First-principles data

lutetium rhodium germanide Lu2Rh3Ge (R-3m) | optB88-vdW | ΔHf -0.90 eV atom⁻¹
calcium tin selenide CaSn3Se4 (Pm-3m) | LDA (remark: doubtful) | enthalpy of mixing ΔH_mix from the Fm-3m end members SnSe and CaSe 15.96 meV per atom
VCrNi8 (P4/m) | HSE | near-Fermi-level density of states (DOS, window half-width ≈ 0.2 eV) 0.549 states/eV per atom
H1 Rb3 Te1 (Pm-3m) | GGA-PBEsol | ΔHf -0.67 eV atom⁻¹
AgGaTe2 (silver gallium telluride) (I-42d), +3% biaxial strain in the (110) plane | HSE | computed lowest direct band-gap energy E_dir 1.046 eV | strain energy per atom 13.25 meV per atom | ⟨σ∥⟩ (tension positive) 2.234 GPa; vs observed: unstrained AgGaTe2 (chalcopyrite, I-42d): band gap = 1.35 eV
C1 F1 N2 Y1 (Cmcm) | GGA-PBEsol | computed lowest direct band-gap energy E_dir 2.695 eV
Br3 Ca3 P1 (Pm-3m), -1.5% uniaxial strain along [001] | LDA | strain energy per atom 2.113 meV per atom | uniaxial tensile stress (negative in compression) -1.745 GPa
Ir2ZnAl (I4/mmm) | r²SCAN+SOC | near-Fermi-level density of states (DOS, window half-width ≈ 0.4 eV) 0.320 states/eV per atom
lead titanium oxide PbTi4O9 (C2) | HSE | computed electronic band gap 4.32 eV
hafnium germanide Hf2Ge (I4/mcm) | GGA-PBEsol | ρph(300 K) in the ab plane 34.00 μΩ-cm | phonon contribution to the c-axis resistivity at 300 K 12.72 μΩ-cm | dimensionless electron–phonon coupling λel-ph 0.258 | mean free path le of conduction electrons at 300 K 9.062 nm; vs observed: resistivity = 40 μΩ cm (polycrystal, 293 K, four-probe)
NaScCu2Cl6 (R-3) | r²SCAN (remark: doubtful) | hole effective mass (harmonic mean over directions) 3.346 m_e
Al2 In3 N2 P3 (R3m), +2.4% uniaxial strain along [1-100] | r²SCAN | lowest zone-centre optic mode frequency (negative when imaginary) 42.79 1/cm
Al8Ga (I4/mmm) | PET-MAD-S 1.6 (machine-learned potential) | ΔHf 0.02 eV atom⁻¹
strontium cadmium oxide SrCdO2 (P4/mmm), on the lattice of SrCuO2 | AM05 | near-Fermi-level density of states (DOS, window half-width ≈ 0.2 eV) 0.152 states/eV per atom | average Fermi velocity 6.340 10⁵ m/s
Ag1 B1 Hg2 Te4 (I-4) | HSE | computed electronic band gap 0.55 eV
niobium platinum sulfide NbPt2S6 (C2/m) | r²SCAN (remark: doubtful: it includes the strain energy of another functional's geometry) | ΔHf -0.62 eV atom⁻¹